lithium scandium fluoride (LiScF4) in #166, pressure: 7.5 GPa by DFT-r2SCAN → calculated band gap 6.48 eV
indium gallium oxide (InGaO3) in #194 by DFT-PBE → elastic constant C33 252.9 GPa, elastic constant C44 87.47 GPa, Poisson's ratio (Hill average) 0.310, longitudinal speed of sound in a polycrystal 6.410 km/s, transverse speed of sound in a polycrystal 3.361 km/s, elastic Debye temperature 488.7 K
cadmium indium tin oxide (Cd3In2SnO8) in #8 by SevenNet-l3i5+D3(BJ) (machine-learned potential) → volume 14.6 Å³/atom
tantalum boride (TaB2) in #194 by DFT-PBEsol → bulk modulus 297 GPa; vs expt.: TaB2 (AlB2-type hexagonal, P6/mmm): bulk modulus 336.3 GPa (powder, equation of state from high-pressure X-ray diffraction)
rubidium potassium manganese fluoride (RbK2Mn2F7) in #139, +1.5% biaxial strain parallel to (001), zero out-of-plane strain by PBE0 (remark: not the ground state) → largest spin moment on one atom 4.246 μB
LuPO4 in P6222, on the lattice of CePO4 by TPSS → calculated smallest direct gap 4.855 eV; vs expt.: unstrained LuPO4 (I41/amd): band gap 8.27 eV (approximate value)
chromium iron silicide (Cr3FeSi4) in #146 by DFT-PBE → density of states within about 0.2 eV of the Fermi level 0.707 states/eV per atom, spin polarisation near the Fermi level -8.06 %
lead bismuth sulfide (PbBi6S10) in #166 by PET-OMat-S+D3(BJ) (machine-learned potential) → shear modulus (Hill average) 20.12 GPa, Young's modulus (Hill average) 51.32 GPa, elastic constant C11 83.31 GPa, elastic constant C12 26.66 GPa, elastic constant C13 23.61 GPa, elastic constant C33 44.71 GPa
ordered Sn1.5Ge0.5SiN4 in #5, [010] axis strained by +1.6%, remaining dimensions unchanged by DFT-PBE → mean electron effective mass 0.18 m_e
layered perovskite Sr2MoO4 by DFT-r2SCAN → volume 14.1 Å³/atom
In3P2As in #156, -1.5% biaxial strain parallel to (0001), zero out-of-plane strain by DFT-r2SCAN → mean distance to the nearest neighbour 2.549 Å, shortest distance from In to its first shell of neighbours 2.539 Å, longest distance from In to its first shell of neighbours 2.620 Å
scandium indium aluminum nitride (ScIn2Al3N6) in #156 by vdW-DF-C09 → mean electron effective mass 0.23 m_e
copper gold antimonide (CuAu2Sb2) in #139 by DFT-PBE → density 10.41 g/cm³, mean distance to the nearest neighbour 2.902 Å, lattice constant a 3.792 Å, lattice constant c 15.56 Å, mean distance from the Cu site to its 16 nearest neighbours 3.572 Å
barium iron niobium oxide (Ba2FeNbO6) in #123 by DFT-PBEsol (remark: not the ground state) → density of states within about 0.2 eV of the Fermi level 0.262 states/eV per atom, spin polarisation near the Fermi level -41.13 %, largest spin moment on one atom 3.254 μB
Mg2Pt intermetallic in #180 by DFT-r2SCAN → lattice constant a 5.432 Å, lattice constant c 13.16 Å, density 7.219 g/cm³, mean distance to the nearest neighbour 2.720 Å, shortest distance from Mg to its first shell of neighbours 2.682 Å, longest distance from Mg to its first shell of neighbours 3.535 Å
RbLaSi4 in Pmmm by DFT-r2SCAN → calculated band gap 0.00 eV
gallium scandium aluminum nitride (Ga4ScAlN6) in #8, [001] axis strained uniaxially by -3.6% by DFT-PBE → mean electron effective mass 0.22 m_e
In4Al2As5Sb in #8 by PET-OMAD-S (machine-learned potential) → formation energy -0.23 eV/atom
magnesium chromium sulfide (MgCr4S8) in #160, [11-20] axis strained uniaxially by +4.5% by DFT-PBE → calculated band gap 0.00 eV
ordered MoSSe0.5Te0.5 in #156, under biaxial strain of -3% in the (0001) plane by GW (G₀W₀@LDA) (remark: doubtful) → calculated smallest direct gap 1.435 eV
wurtzite MgTe by PBE0@PBE → calculated smallest direct gap 3.820 eV; vs expt.: band gap 3.49 eV (β, wurtzite, direct)
hafnium zirconium niobium nitride (HfZrNbN3) in #107, under biaxial strain of -0.8% in the (001) plane by DFT-PBEsol → lattice constant a 3.138 Å, lattice constant c 13.51 Å, density 10.10 g/cm³, mean distance to the nearest neighbour 2.194 Å, shortest distance from N to its first shell of neighbours 2.149 Å, longest distance from N to its first shell of neighbours 2.353 Å
beta-InSe in P63/mmc by PBE+D3(BJ) → mean electron effective mass 0.07 m_e; vs expt.: InSe (phase not stated): electron mass 0.143 m_e
ordered Ta0.5Nb0.5 in #65 by SevenNet-l3i5 (machine-learned potential) → bulk modulus 185 GPa